DFT results

Crystal; Symmetry; Case; Theory; Average volume per atom [Å^3/atom]; observed
Si; Ia-3; -; CHGNet 0.3.0 (machine-learned potential); 18.9; volume 18.26 Å³/atom (diffraction)
bcc columbium; -; -; DFT (LDA); 17.1; volume 17.98 Å³/atom (diffraction)
ordered Tl3Si0.5Ge0.5F7; Cmmm; at 3 GPa; DFT-PBEsol; 15.5; -
Ba3TaTi2O9; P4/mmm; -; DFT-r2SCAN; 13.2; -
WTi4C5; R-3m; -0.75% biaxial strain in the (0001) plane; PET-OMat-S (machine-learned potential); 10.1; -
ordered Mg0.8Zn0.2O; I4/m; -; DFT-r2SCAN; 9.4; -
In4NAs3; Cmmm; -; SevenNet-l3i5 (machine-learned potential); 20.9; -
Nb2CN; P4/nmm; -2.4% uniaxial strain along [001]; PET-OMAD-S (machine-learned potential); 10.7; -
Te2MoO9; Cmmm; -; PET-MAD-S 1.6 (machine-learned potential); 14.6; -
PbGe2S3; Immm; -; DFT-PBEsol; 21.3; -
TiNbO4; Imm2; -; SevenNet-l3i5 (machine-learned potential); 18.6; -
SiCO4; P4/nbm; -; SevenNet-l3i5 (machine-learned potential); 7.2; -